First-principles data

| Crystal | Symmetry | System | Theory | Remark | Highest zone-center phonon frequency [cm-1] | measured |
|---|---|---|---|---|---|---|
| NiSi₂P₃ | Imm2, no. 44 | +3% uniaxial strain along [100] | MACE-MPA-0 (machine-learned potential) | without LO-TO splitting | 381 | - |
| TiIrCoAl | F-43m | - | DFT (PBEsol) | without LO-TO splitting | 330 | - |
| PbPdF₆ | R3̄m, no. 166 | - | PET-MAD-S 1.6 (machine-learned potential) | without LO-TO splitting | 558 | - |
| ordered PbS₀.₈Se₀.₂ | C2/m, no. 12 | - | PET-OMat-S (machine-learned potential) | without LO-TO splitting | 206 | - |
| Mo₂V₅ | I4/mmm, no. 139 | on the lattice of Ta5Mo2 | HSE06 hybrid DFT | without LO-TO splitting | 204 | - |
| Rb4I3BrF4 | Amm2 | +1.5% uniaxial strain along [001] | r2SCAN+D3(BJ)-ATM | without LO-TO splitting | 256 | - |
| GaAgSSe | I2₁2₁2₁, no. 24 | - | SevenNet-0 (machine-learned potential) | without LO-TO splitting | 293 | - |
| Zn₃Mg₂SSe₄ | R3m, no. 160 | +1.6% biaxial strain in the (10-10) plane | r2SCAN meta-GGA | without LO-TO splitting | 330 | - |
| Sc₂O₂S | P3̄m1, no. 164 | -3% uniaxial strain along [0001] | DFT (PBEsol) | without LO-TO splitting | 517 | - |
| AlGa₆InN₈ | P4̄2m, no. 111 | - | DFT (PBEsol) | without LO-TO splitting | 723 | - |
| TiNb2Al9 | Fmmm | at 2.5 GPa | PET-OMat-S (machine-learned potential) | without LO-TO splitting | 387 | - |
| cooperite (PtS) | - | -1.5% uniaxial strain along [100], other dimensions held | GFN1-xTB (tight binding) | without LO-TO splitting | 378 | - |
| ordered MgTe₀.₂₅Se₀.₇₅ | Pm3̄m, no. 221 | -1% biaxial strain in the (111) plane | PBEsol+D3(BJ)-ATM | without LO-TO splitting | 303 | - |
| Zn₂CdMg₂O₅ | R3m, no. 160 | - | DFT (PBEsol) | without LO-TO splitting | 604 | - |
| Ca₄Sr₂TeSe₅ | C2, no. 5 | +1.12% shear strain between [100] and [010] | HSE06 hybrid DFT | without LO-TO splitting | 227 | - |
| PbSnBa₂O₆ | C2/m, no. 12 | -1% uniaxial strain along [100] | DFT (PBEsol) | without LO-TO splitting | 666 | - |
| Zn₅CdS₄Se₂ | P3m1, no. 156 | +1.12% shear strain between [11-20] and [1-100] | Stillinger-Weber (force field) | without LO-TO splitting | 458 | - |
| orthorhombic tridymite (SiO₂) | C222₁, no. 20 | - | DFT (PBEsol) | without LO-TO splitting | 1234 | SiO2 (rutile (stishovite), P42/mnm): highest zone-centre phonon 967 cm⁻¹ (Raman scattering) |
| YLaAg₂Se₄ | P2/m, no. 10 | on the lattice of Na2LaYSe4 | r2SCAN meta-GGA | without LO-TO splitting | 179 | - |
| W₂TiTa₃C₃ | P3m1, no. 156 | - | PET-OMat-S (machine-learned potential) | without LO-TO splitting | 648 | - |
| Al₃CoTa₂ | R3̄m, no. 166 | +0.5% uniaxial strain along [11-20] | SevenNet-l3i5 (machine-learned potential) | without LO-TO splitting | 589 | - |
| TlRbSe | R3m, no. 160 | - | MACE-MPA-0 (machine-learned potential) | without LO-TO splitting | 116 | - |
| Ru₅Ti₃ | P6̄m2, no. 187 | - | PET-OMAD-S (machine-learned potential) | without LO-TO splitting | 265 | - |
| CsGaBr3 | C2/m | - | r2SCAN meta-GGA | without LO-TO splitting | 311 | - |
| wurtzite GaN | P63mc | - | DFT-LDA | without LO-TO splitting | 697 | highest zone-centre phonon 692 cm⁻¹ (300 K, inelastic x-ray scattering) |
| MoZnSrBaO₆ | F4̄3m, no. 216 | - | LDA+U | without LO-TO splitting | 836 | - |
| ScTi2Al4 | I4/mmm | - | DFT (PBEsol) | without LO-TO splitting | 390 | - |
| Fe4PdPt3 | I4/mmm | - | DFT (PBEsol) | without LO-TO splitting | 258 | - |
| TlAsS₂ | R3m, no. 160 | - | HSE06 hybrid DFT | without LO-TO splitting | 285 | - |
| CdO | F-43m | - | DFT (PBEsol) | without LO-TO splitting | 337 | CdO (rocksalt, Fm-3m): highest zone-centre phonon 262 cm⁻¹ (infrared measurements) |
| W₂ZrS₅Se | Cm, no. 8 | +2.25% biaxial strain in the (001) plane | r2SCAN+rVV10 | without LO-TO splitting | 421 | - |
| TiSe3 | P21/m | +1.2% shear strain between [010] and [100] | r2SCAN+D3(BJ) | without LO-TO splitting | 338 | - |